First-principles data

- perovskite TaKO₃, -1.2% uniaxial strain along [001]: r2SCAN average volume per atom 12.6 Å3/atom [expt.: unstrained TaKO3 (Pm-3m): volume 12.69 Å³/atom (298 K, diffraction)]
- B2 MoW (Pm3̄m, no. 221): EAM (force field) average volume per atom 15.9 Å3/atom
- hexagonal Au₂Y₂Te (P6̄m2, no. 187): LDA average volume per atom 25.1 Å3/atom
- monoclinic Nb₃Si₅As (C2, no. 5): r2SCAN+SOC average volume per atom 14.8 Å3/atom